Simulation summary

GePtTh (F-43m, no. 216) by r²SCAN -> mass density 11.43 g/cm³, signed distance to the hull of all other phases (positive above) 122 meV per atom, energy of cohesion 6.25 eV per atom
Ge2Rh2Tb (I4/mmm, no. 139) by r²SCAN (remark: 4f moments left out) -> magnetic moment per atom 0.00 μB per atom; vs lab value: saturation moment per atom 1.76 μB (in a saturating field, 1.5 K, extraction magnetometry)
AuCa2N (Cmcm, no. 63) by r²SCAN -> enthalpy of formation -0.92 eV per atom
LiBC3 (Pmma) by r²SCAN -> enthalpy of formation -0.23 eV per atom
CuFeO(AsO4) (C2/c) by r²SCAN+rVV10 -> largest altermagnetic band splitting 0.31 eV, avg. altermagnetic splitting ΔE_avg 0.078 eV, stabilization energy of the best altermagnetic state over the best non-altermagnetic state 13.6 meV per magnetic atom
pyroxene CaGe2NiO6 by r²SCAN+U -> degree of spin polarisation of a current flowing in the best direction 0.0 %, largest altermagnetic band splitting 0.00 eV, avg. altermagnetic splitting ΔE_avg 0.000 eV
NaLiO (P-62m) by r²SCAN -> mass density 2.56 g/cm³, energy of cohesion 3.39 eV per atom
Al2NiYb (Cmcm, no. 63) by the free ion's multiplets -> effective magnetic moment of the free f ion at 300 K 4.5 μB
Be2GeN4Si (I-4, no. 82) by r²SCANh -> magnetic moment per atom 0.00 μB per atom
PbMnO3 (R3) by r²SCAN+U -> magnetic moment per atom 0.60 μB per atom
BaBiCl6K (P31c, no. 159) by HSE06 -> theoretical smallest valence-to-conduction band separation at the same k-point 4.34 eV
CMnNTh (Pnma, no. 62) by r²SCAN+rVV10 -> magnetic moment per atom 0.00 μB per atom